{"formula": "ScAlN2", "sg": "P4/mmm", "case": "under uniaxial strain of +1.2% in the [110] direction", "xc": "DFT (PBEsol)", "directional harmonic mean hole mass ⟨1/mh*⟩⁻¹ [mₑ]": 0.275, "G_VRH [GPa]": 174.7, "polycrystalline Young's modulus (Hill) [GPa]": 414.8, "strain energy per atom [meV/atom]": 1.486, "uniaxial stress (tension positive) [GPa]": 4.067}
{"formula": "rock salt BaSe", "case": "3 GPa", "xc": "WC", "electron effective mass [mₑ]": 0.37}
{"formula": "AlB2-type YB2", "xc": "DFT (PBE)", "V/N [Å³/atom]": 12.1, "lab value": "volume 11.98 Å³/atom (diffraction)"}
{"formula": "α-Sn", "sg": "Fd-3m", "case": "+4.5% biaxial strain in the (001) plane, other dimensions held", "xc": "DFT (PBE)", "electronic density of states near the Fermi level (within about 0.2 eV) [states/eV per atom]": 0.153, "average band velocity magnitude at EF [10⁵ m/s]": 5.638, "strain energy per atom [meV/atom]": 33.10, "average in-plane stress (σxx + σyy)/2 (tensile > 0) [GPa]": 2.861}